Computed values

NbIrCo [P63/mmc]; GGA-PBEsol; volume: 13.6 Å³ per atom
Li2BaSrP2 [P-3m1, No. 164]; GGA-PBEsol; volume: 23.0 Å³ per atom
ordered In0.5Ga0.5Te [P3m1, No. 156]; r²SCAN+D3(BJ); volume: 33.1 Å³ per atom
In3GaSe3S [R3m, No. 160], at 3 GPa; PET-OMat-S+D3(BJ) (machine-learned potential); volume: 25.2 Å³ per atom
In3GaN2SbAs [Cm, No. 8]; HSE06 hybrid DFT; volume: 20.9 Å³ per atom
Nb6MoPt [Pm-3, No. 200]; GGA-PBEsol; volume: 17.1 Å³ per atom
ordered Mg0.25Zn0.75F2 [Immm, No. 71]; SevenNet-l3i5+D3(BJ) (machine-learned potential); volume: 11.8 Å³ per atom
RbHgScF6 [P312, No. 149]; HISS+SOC; volume: 19.5 Å³ per atom
KCdSbBr3Cl3 [P1, No. 1]; DFT-LDA (remark: doubtful: it relaxed to a cell whose proportions differ from the given one's by over 8%); volume: 29.1 Å³ per atom
Al2Si [P-3m1, No. 164]; r²SCAN+D3(BJ); volume: 18.3 Å³ per atom
Ba2CuAu [R3m, No. 160]; DFT-LDA; volume: 34.7 Å³ per atom
HfAu2 [I4/mmm, No. 139]; DFT-LDA; volume: 17.5 Å³ per atom
CoCN2 [P6_3/mmc, No. 194], -2% biaxial strain in the (0001) plane; GGA-PBEsol; volume: 8.3 Å³ per atom
Sc3CuO6 [P-1], +1.5% biaxial strain in the (010) plane; DFT-LDA; volume: 10.6 Å³ per atom
HfGeP [P4/nmm]; HISS; volume: 17.3 Å³ per atom
ScInAlGaN4 [Cm, No. 8]; GGA-PBEsol; volume: 10.5 Å³ per atom
ordered CdS0.75Se0.25 [R3m, No. 160]; r²SCAN+rVV10; volume: 25.8 Å³ per atom
AgB [I4/mmm]; BLYP; volume: 15.5 Å³ per atom
ScGa2N3 [Imm2]; GGA-PBEsol; volume: 12.3 Å³ per atom
Cu3Nb2O8 [P-1]; SevenNet-l3i5 (machine-learned potential) (remark: not the ground state); volume: 12.2 Å³ per atom
C15 TaV2; AM05; volume: 14.6 Å³ per atom [experiment: volume = 15.29 Å³/atom (diffraction)]
ZnIn2Te4 [R3m]; LDA+U; volume: 31.1 Å³ per atom
ordered W0.5Mo0.5Se2 [Cm, No. 8], at 2 GPa; GFN1-xTB (tight binding) (remark: doubtful: it relaxed to a cell whose proportions differ from the given one's by over 8%); volume: 18.5 Å³ per atom
Ta4GeSi7 [Pmm2]; BEEF-vdW; volume: 14.9 Å³ per atom